| Crystal | Symmetry | System | observed | Functional | Remark | Maximum zone-center phonon frequency (no LO-TO splitting) [cm^-1] |
|---|---|---|---|---|---|---|
| Au2Sc | I4/mmm | - | - | PET-OMat-S (machine-learned potential) | without LO-TO splitting | 207 |
| GeSi3 | R3m | at 1 GPa | Si0.75Ge0.25 (diamond-type random alloy, Fd-3m): highest zone-centre phonon = 502 cm⁻¹ (film, 300 K, Raman scattering) | GFN1-xTB (tight binding) | without LO-TO splitting | 453 |
| CuNaS | P4/nmm | +3% biaxial strain in the (001) plane, other dimensions held | - | r2SCAN meta-GGA | without LO-TO splitting | 253 |
| AlZn | R-3m | +3% biaxial strain in the (0001) plane | - | DFT (PBE) | without LO-TO splitting | 274 |